Computed values

- orthorhombic ordered Ge0.25Si0.75 in Imm2, No. 44: DFT (PBEsol) (remark: without LO-TO splitting) top zone-centre optical mode 490 cm⁻¹ [lab value: Ge0.25Si0.75 (diamond-type random alloy, Fd-3m): highest zone-centre phonon 502 cm⁻¹ (film, 300 K, Raman scattering)]
- trigonal ordered Ge0.875Sn0.125 in P3m1, No. 156: PET-OMat-S (machine-learned potential) ΔH_f 0.03 eV atom⁻¹
- rhombohedral BaCO3 in R3m, No. 160: DFT (PBEsol) ΔE (vs. P63/mmc phase) -70.84 meV per atom
- HfSi5C6 in P3m1: HSE03 calculated E_gap 1.56 eV
- cubic Cs2AuAsBr6 in Fm-3m, No. 225: DFT (PBEsol) mass per unit volume 5.363 g cm⁻³, average nearest-neighbor distance 2.899 Å, a-axis length 10.80 Å, average distance from the Br site to its 2 nearest neighbors 2.700 Å
- orthorhombic SnPb3SSe2Te in Fmmm, No. 69: HSE06 hybrid DFT (remark: doubtful: the step to a band edge, which was taken from another method's bands, may not hold here) calculated E_gap 0.00 eV
- CsYHf2O6 in P4/mmm: HSE06@PBE calculated E_gap 4.73 eV
- tetragonal Sr2PbTiO6 in P4mm, No. 99, [100] axis strained uniaxially by +1%: DFT (PBE) hole conductivity effective mass (directional harmonic mean) 1.476 m₀
- trigonal NbSiC2 in P3m1, No. 156, [0001] axis strained uniaxially by -2.4%: r2SCAN meta-GGA average Poisson strain 0.638 %
- monoclinic ScGa3Al2N6 in Cm, No. 8: DFT (PBE) ΔH_f -0.94 eV atom⁻¹
- cubic CO2 in Fd-3m, No. 227: PET-OMAD-S (machine-learned potential) V/N 10.4 Å^3/atom [lab value: CO2 (Pa-3): volume 14.82 Å³/atom (150 K, diffraction)]
- monoclinic ordered SnGe0.5Si1.5N4 in C2, No. 5, +1.6% biaxial strain parallel to (001): PET-OMat-S (machine-learned potential) strain energy per atom 7.034 meV per atom, avg. in-plane stress (+ = tension) 5.871 GPa
- α-WB in I41/amd, -4.5% uniaxial strain along [001]: r2SCAN meta-GGA N(E) within ~0.2 eV of E_F 0.281 states/eV per atom, strain energy per atom 36.97 meV per atom, stress along the uniaxial loading direction (positive for tension) -26.37 GPa
- orthorhombic Y2Zr3Al3 in Amm2, No. 38: LAK (remark: doubtful: it includes the strain energy of another functional's geometry) ΔH_f -0.07 eV atom⁻¹
- NbSi3C2Ge2 in Amm2: DFT (PBEsol) V/N 15.6 Å^3/atom
- 1T-SnSe2 in P-3m1, No. 164: GW (G0W0 from PBE) calculated E_gap 0.74 eV [lab value: band gap 1.21 eV (300 K, piezoreflectance)]
- CrMoN2 in Pmm2: SevenNet-0 (machine-learned potential) polycrystalline shear modulus in the Voigt-Reuss-Hill approximation 94.89 GPa, Hill-averaged Young's modulus 260.6 GPa, VRH Poisson's ratio 0.373, longitudinal wave velocity of the polycrystalline aggregate 7.782 km/s, v_t (polycrystal) 3.502 km/s, Debye temperature derived from elastic moduli 556.4 K
- rhombohedral LaAl2BO6 in R32, No. 155: MACE-MPA-0 (machine-learned potential) single-crystal elastic constant C11 190.7 GPa, single-crystal elastic constant C12 237.9 GPa, single-crystal elastic constant C13 36.07 GPa, single-crystal elastic constant C33 264.9 GPa, single-crystal elastic constant C44 -22.47 GPa
- monoclinic Ag3Cu9Sn4 in Pm, No. 6, [001] axis strained uniaxially by +1.5%: SevenNet-l3i5 (machine-learned potential) strain energy per atom 0.485 meV per atom, stress along the uniaxial loading direction (positive for tension) 0.655 GPa
- KHg in P-1, -1.5% biaxial strain in the (001) plane: DFT (PBEsol) first-shell K bond distance (max.) 4.255 Å, out-of-plane strain normal to (001) 1.350 %
- SrSnF2I2, nanosheet: DFT-LDA calculated E_gap 2.17 eV
- monoclinic TaNb2VO10 in Pm, No. 6, [010] axis strained uniaxially by -2%: r2SCAN meta-GGA electron effective mass 1.98 m₀
- hexagonal TaTi4N5 in P-6m2, No. 187: MS2 N(E) within ~0.2 eV of E_F 0.381 states/eV per atom, spin polarization ratio near the Fermi energy 27.83 %, maximum local spin moment 0.633 μ_B
- α-PbF2 in Pnma: vdW-DF-C09 V/N 15.6 Å^3/atom [lab value: volume 15.91 Å³/atom (diffraction)]
- monoclinic HfSnO4 in P2/c, No. 13: DFT (PBE) ΔH_f -2.51 eV atom⁻¹
- orthorhombic Pt3Ni3Al2 in Pmmm, No. 47, +2.4% biaxial strain parallel to (001): DFT-LDA net spin moment 0.14 μB per atom
- hexagonal AlP in P63mc, No. 186, under 10 GPa pressure: GFN1-xTB (tight binding) V/N 19.3 Å^3/atom
- cubic SrPbZrTiO6 in F-43m, No. 216, +2.4% biaxial strain parallel to (001): DFT (PBE) strain energy per atom 14.55 meV per atom, avg. in-plane stress (+ = tension) 6.977 GPa
- rhombohedral Ni3Cu3Sn2 in R-3m, No. 166: r2SCAN meta-GGA N(E) within ~0.2 eV of E_F 0.395 states/eV per atom
- orthorhombic ordered WGe0.6Si1.4 in Fmm2, No. 42: PET-MAD-S 1.6 (machine-learned potential) (remark: without LO-TO splitting) top zone-centre optical mode 418 cm⁻¹
- InAlO3 in Pm-3m: DFT (PBE) ΔH_f -1.80 eV atom⁻¹
- cubic CrNbN2 in Fd-3m, No. 227: r2SCAN meta-GGA net spin moment 0.59 μB per atom